Calculated properties

Zn2SSe [P63mc] by DFT-PBE → lattice constant a 3.950 Å, lattice constant c 12.95 Å, density 4.591 g/cm³, mean distance to the nearest neighbour 2.388 Å
Mo$_2$Nb$_3$N$_5$ [R-3m] by PET-MAD-S 1.6 (machine-learned potential) (remark: without LO-TO splitting) → top optical phonon 539 cm⁻¹
Cs$_4$BaBr$_6$ [R-3c], +1.2% uniaxial strain along [11-20] by DFT-PBEsol → mean electron mass 0.35 electron masses
rhombohedral antimony [R-3m], +1.5% uniaxial strain along [0001], other dimensions held by PET-OMat-S (machine-learned potential) (remark: without LO-TO splitting) → top optical phonon 149 cm⁻¹ [experiment: Sb (R-3m): highest zone-centre phonon 150 cm⁻¹ (at room temperature, by Raman spectroscopy, on crystalline antimony of 99.999% purity)]
In$_4$P$_3$As [Amm2] by PET-OMat-S (machine-learned potential) → lowest optical phonon at the zone centre (negative if imaginary) 45.46 cm⁻¹
Rb2PtC2 [P-3m1] by HSE06@PBE → computed band gap 1.88 eV
W$_2$Ni$_3$Si Laves phase, -0.5% uniaxial strain along [0001] by DFT-PBE → mean transverse strain 0.134 %
Ba2LaAg3O6 [P4/mmm] by PW91 (remark: doubtful) → density of states within about 0.4 eV of the Fermi level 0.123 states/eV per atom